DFT results

As measured, LaGaO3 (R-3c) has a volume of 11.91 Å³/atom (diffraction).
Q: What does r²SCAN+D4 give for rhombohedral LaGaO3 (R-3c)?
A: The V/N is 11.7 Å3/atom.

Task: estimate the GGA-PBE result for ordered Cd0.5Zn0.5S (#156).
Answer: a-axis lattice constant 4.002 Å, unit cell dimension c 6.616 Å, density ρ 4.377 g/cc and mean nearest-neighbour (NN) spacing 2.409 Å

Task: estimate the r²SCAN result for Cd3 Se1 Te2 (#21) (ε_biax = -3% in the (100) plane).
Answer: strain energy per atom 13.04 meV/atom and average in-plane stress (tensile positive) -2.252 GPa

Q: What does GGA-PBEsol give for Cr1 N2 Ta1 (#174)?
A: The magnetic moment per atom is 0.30 Bohr magnetons per atom.